First-principles data

## CGeLi2 (No. 194)
AM05 results
volume: 12.7 Å³ per atom

## AlZrC2 (R-3m)
DFT (PBE) results
volume: 11.6 Å³ per atom

## 2H-LiNbS2 (No. 194), -0.5% [0001] uniaxial strain
DFT (PBEsol) results
volume: 15.4 Å³ per atom
measured: unstrained LiNbS2 (P63/mmc): volume 15.49 Å³/atom (diffraction)

## zinc-blende ZnS (F-43m), -1.5% uniaxial strain along [111]
DFT (PBEsol) results
volume: 19.0 Å³ per atom
measured: unstrained ZnS (F-43m): volume 19.78 Å³/atom (diffraction)

## tungsten tantalum nitride WTaN2 (No. 156)
DFT (PBEsol) results
volume: 12.2 Å³ per atom

## monteponite (cadmium oxide)
PBE+D3 results
volume: 13.3 Å³ per atom
measured: volume 12.94 Å³/atom (diffraction)

## Ni3S2 (R32)
DFT (PBE) results
volume: 13.5 Å³ per atom
measured: volume 13.50 Å³/atom (diffraction)

## Mo-W compound MoW2 (No. 139)
PET-OMAD-S (machine-learned potential) results
volume: 15.6 Å³ per atom

## L21 HfNi2Sn
DFT (PBEsol) results
volume: 14.8 Å³ per atom
measured: volume 15.19 Å³/atom (diffraction)

## β-tin, pressurized to 2 GPa
DFT (r2SCAN) results
volume: 26.6 Å³ per atom
measured: Sn (I41/amd) at ambient pressure: volume 27.06 Å³/atom (298 K, diffraction)

## scandium indium nitride ScInN2 (No. 160)
DFT (PBEsol) results
volume: 14.7 Å³ per atom

## hcp magnesium, pressurized to 1 GPa
DFT (LDA) results
volume: 21.1 Å³ per atom
measured: Mg (P63/mmc) at ambient pressure: volume 23.79 Å³/atom (diffraction)

## delafossite CuO2Rh (No. 166), biaxially strained by +1.6% in the (0001) plane
DFT (r2SCAN) results
volume: 12.0 Å³ per atom
measured: unstrained CuO2Rh (R-3m): volume 11.71 Å³/atom (diffraction)

## NaTl-type LiCd (Fd-3m)
DFT (r2SCAN) results
volume: 18.6 Å³ per atom

## epsilon-Ti2N (P42/mnm), +0.8% uniaxial strain along [110]
DFT (r2SCAN) results
volume: 12.3 Å³ per atom
measured: unstrained Ti2N (P42/mnm): volume 12.37 Å³/atom (diffraction)

## GaP2Sb (No. 160)
DFT (PBEsol) results
volume: 25.2 Å³ per atom